compound & symmetry & method & remark & result & lab value \\
\hline
tetragonal Ba$_{24}$Ge$_{7}$MoO$_{40}$ & I$\bar{4}$m2, No. 119 & r2SCANh & the magnetic order is undecided & highest magnetic moment on any atom 0.85 μB; J$_{s}$ 0.02 T & - \\
rhombohedral Mn$_{3}$TeO$_{6}$ (manganese orthotellurate) & R$\bar{3}$, No. 148 & HSE06 & - & highest magnetic moment on any atom 4.20 μB; J$_{s}$ 0.00 T; energy of the lowest non-ferromagnetic order relative to the ferromagnetic state -19 meV per magnetic atom & - \\
K2Pt3O8 & C2/m & r²SCAN & the magnetic order is undecided & highest magnetic moment on any atom 0.22 μB; J$_{s}$ 0.00 T; magnitude of the spin polarisation of the Fermi-level density of states 0.00 %; energy of the lowest non-ferromagnetic order relative to the ferromagnetic state 0.0 meV per magnetic atom & - \\
MgTi3O & Cmcm & r²SCAN & the magnetic order is undecided & highest magnetic moment on any atom 0.23 μB; J$_{s}$ 0.00 T; magnitude of the spin polarisation of the Fermi-level density of states 0.00 %; energy of the lowest non-ferromagnetic order relative to the ferromagnetic state -3 meV per magnetic atom & - \\
hexagonal Ti$_{5}$Sb$_{3}$ & P6$_{3}$/mcm, No. 193 & r2SCAN+rVV10 & - & highest magnetic moment on any atom 0.47 μB; J$_{s}$ 0.13 T; magnitude of the spin polarisation of the Fermi-level density of states 26 %; energy of the lowest non-ferromagnetic order relative to the ferromagnetic state 4 meV per magnetic atom & - \\
AgCd15Be8O24 & P1 & r²SCAN & the magnetic order is undecided & highest magnetic moment on any atom 0.37 μB; J$_{s}$ 0.02 T; energy of the lowest non-ferromagnetic order relative to the ferromagnetic state -1 meV per magnetic atom & - \\
AgCrP2Se6 & C2/c & r2SCAN+rVV10 & the magnetic order is undecided & highest magnetic moment on any atom 2.91 μB; J$_{s}$ 0.00 T; energy of the lowest non-ferromagnetic order relative to the ferromagnetic state 0.0 meV per magnetic atom & - \\
Cu2VO3(AsO4) & P-1 & r2SCAN+U+rVV10 & - & highest magnetic moment on any atom 0.74 μB; J$_{s}$ 0.00 T; energy of the lowest non-ferromagnetic order relative to the ferromagnetic state -7 meV per magnetic atom & - \\
orthorhombic UNb$_{2}$O$_{7}$ & Cmcm, No. 63 & r²SCAN & the magnetic order is undecided & highest magnetic moment on any atom 1.58 μB; J$_{s}$ 0.18 T; magnitude of the spin polarisation of the Fermi-level density of states 57 %; energy of the lowest non-ferromagnetic order relative to the ferromagnetic state 1 meV per magnetic atom & - \\
hexagonal ScFe$_{6}$Ge$_{6}$ & P6/mmm, No. 191 & r²SCAN & - & highest magnetic moment on any atom 2.51 μB; J$_{s}$ 0.00 T; magnitude of the spin polarisation of the Fermi-level density of states 0.00 %; energy of the lowest non-ferromagnetic order relative to the ferromagnetic state -24 meV per magnetic atom & ordered moment = 1.52 μB (for Fe, 2 K, powder neutron diffraction) \\
monoclinic RbCo$_{3}$O$_{6}$ & C2/m, No. 12 & r²SCAN & - & highest magnetic moment on any atom 0.90 μB; J$_{s}$ 0.00 T; energy of the lowest non-ferromagnetic order relative to the ferromagnetic state -26 meV per magnetic atom & - \\
monoclinic Nd$_{2}$MnGaO$_{6}$ & P2$_{1}$/c, No. 14 & HSE06 & 4f moments left out; the magnetic order is undecided & highest magnetic moment on any atom 3.30 μB; J$_{s}$ 0.39 T; energy of the lowest non-ferromagnetic order relative to the ferromagnetic state -1 meV per magnetic atom & Nd2MnGaO6 (alloy, Pnma): ordered moment = 2.8 μB (for Mn, 5 K, neutron powder diffraction), saturation moment per atom = 0.608 μB (5 K, magnetometry in a 5 T field) \\
orthorhombic GdV$_{2}$O$_{4}$ & Imma, No. 74 & HSE06 & - & highest magnetic moment on any atom 6.84 μB; J$_{s}$ 1.02 T; energy of the lowest non-ferromagnetic order relative to the ferromagnetic state -63 meV per magnetic atom & - \\
La2Cu3 & Cmcm & r²SCAN & the magnetic order is undecided & highest magnetic moment on any atom 0.10 μB; J$_{s}$ 0.03 T; magnitude of the spin polarisation of the Fermi-level density of states 10 % & - \\
C15 HfFe$_{2}$ & Fd$\bar{3}$m, No. 227 & r²SCAN & - & highest magnetic moment on any atom 2.46 μB; J$_{s}$ 0.99 T; magnitude of the spin polarisation of the Fermi-level density of states 5 %; energy of the lowest non-ferromagnetic order relative to the ferromagnetic state 174 meV per magnetic atom & saturation moment per atom = 0.973 μB (MgCu2 type) \\
rhombohedral RbCeTe$_{2}$ & R$\bar{3}$m, No. 166 & r²SCAN & - & highest magnetic moment on any atom 1.05 μB; J$_{s}$ 0.00 T & - \\
orthorhombic GdHg$_{5}$ & Cmmm, No. 65 & r²SCAN & - & highest magnetic moment on any atom 7.21 μB; J$_{s}$ 0.00 T; magnitude of the spin polarisation of the Fermi-level density of states 0.00 %; energy of the lowest non-ferromagnetic order relative to the ferromagnetic state -12 meV per magnetic atom & - \\
tetragonal LiBa$_{7}$W$_{8}$O$_{32}$ & I$\bar{4}$, No. 82 & B3LYP & - & highest magnetic moment on any atom 0.12 μB; J$_{s}$ 0.01 T & - \\
rhombohedral titanium iron iridium antimonide (Ti2FeIrSb2) & R3m, no. 160 & r²SCAN & the magnetic order is undecided & highest magnetic moment on any atom 1.90 μB; J$_{s}$ 0.10 T; magnitude of the spin polarisation of the Fermi-level density of states 83 %; energy of the lowest non-ferromagnetic order relative to the ferromagnetic state 0.0 meV per magnetic atom & - \\
rhombohedral AlNbO$_{3}$ & R$\bar{3}$, No. 148 & r2SCAN+rVV10 & the magnetic order is undecided & highest magnetic moment on any atom 0.47 μB; J$_{s}$ 0.00 T & - \\
tetragonal BaLaO & P4/nmm, No. 129 & r²SCAN & the magnetic order is undecided & highest magnetic moment on any atom 0.13 μB; J$_{s}$ 0.07 T; magnitude of the spin polarisation of the Fermi-level density of states 15 % & - \\
triclinic YZn$_{15}$V$_{16}$O$_{48}$ & P1, No. 1 & r2SCAN+U & the magnetic order is undecided & highest magnetic moment on any atom 1.38 μB; J$_{s}$ 0.23 T; energy of the lowest non-ferromagnetic order relative to the ferromagnetic state 0.0 meV per magnetic atom & - \\
orthorhombic NaV$_{3}$O$_{7}$ & Pnma, No. 62 & HSE06 & - & highest magnetic moment on any atom 0.68 μB; J$_{s}$ 0.00 T; energy of the lowest non-ferromagnetic order relative to the ferromagnetic state -3 meV per magnetic atom & - \\
hexagonal Nb$_{2}$FeCo$_{3}$ & P6$_{3}$/mmc, No. 194 & r²SCAN & - & highest magnetic moment on any atom 2.73 μB; J$_{s}$ 0.00 T; magnitude of the spin polarisation of the Fermi-level density of states 0.00 %; energy of the lowest non-ferromagnetic order relative to the ferromagnetic state -7 meV per magnetic atom & - \\